DFT results

YCuTe$_{2}$ (space group P3m1, trigonal) by WC -> calculated band gap 0.40 eV [observed: YCuTe2 (low-temperature trigonal, P-3m1): band gap 0.6 eV (ceramic)]
Ga$_{4}$AlP$_{5}$ (space group R3m, rhombohedral) by hybrid DFT (HSE06) -> calculated band gap 2.31 eV
In$_{2}$BAlN$_{4}$ (space group I-4, tetragonal), -1% biaxial strain parallel to (001) by hybrid DFT (HSE06) -> calculated band gap 2.62 eV
Hf$_{3}$CoRu$_{2}$B$_{3}$ (space group Amm2, orthorhombic) by SCAN -> calculated band gap 0.00 eV
GaInAsSb (space group P3m1, trigonal), +0.75% biaxial strain parallel to (0001) by HSEsol -> calculated band gap 0.00 eV
Sn$_{2}$SSe (space group P4/mmm, tetragonal), uniaxial strain ∥ [100]: +0.8% by DFT (LDA) -> calculated band gap 0.00 eV
niobium monosulfide (space group P-6m2, hexagonal) by MS2 -> calculated band gap 0.00 eV
PtCoNiSi6 (space group Imm2) by DFT (LDA) -> calculated band gap 0.00 eV